{"compound": "GaN", "measured": "band gap 3.4 eV (wurtzite, optical)", "method": "GW (G₀W₀@HSE06)", "calculated Eg [eV]": 3.61}
{"compound": "Zr4N3O", "space_group": "Cmmm", "method": "DFT-PBEsol", "bulk elastic modulus [GPa]": 248}
{"compound": "TlSe-type InGaTe₂", "system": "biaxial ε∥ = +2%, (110) plane", "method": "DFT-r2SCAN", "E_strain [meV/atom]": 4.188, "average in-plane stress (σxx + σyy)/2 (tensile > 0) [GPa]": 1.052}
{"compound": "YNi₄Ga", "space_group": "Cmmm", "method": "LDA (VWN)", "D(E) averaged from about 0.2 eV below to about 0.2 eV above EF [states/eV per atom]": 0.563}
{"compound": "Zr₂NTe", "space_group": "P6₃/mmc", "method": "DFT-PBEsol", "atomic volume [Å^3/atom]": 17.1}
{"compound": "Ba2ZrTaO6", "space_group": "Fm-3m", "method": "DFT-HSE06", "D(E) averaged from about 0.2 eV below to about 0.2 eV above EF [states/eV per atom]": 0.174}
{"compound": "cubic CdO₂", "space_group": "Pa-3", "system": "-3.6% (110) biaxial strain, out-of-plane dimension fixed", "method": "DFT-r2SCAN", "static relative permittivity": 8.7}
{"compound": "Hf2ZrTi3N6", "space_group": "C2/m", "method": "DFT-r2SCAN", "minimum first-shell coordination distance d_min of Hf [Å]": 2.223, "longest Hf bond length in the first coordination shell [Å]": 2.224}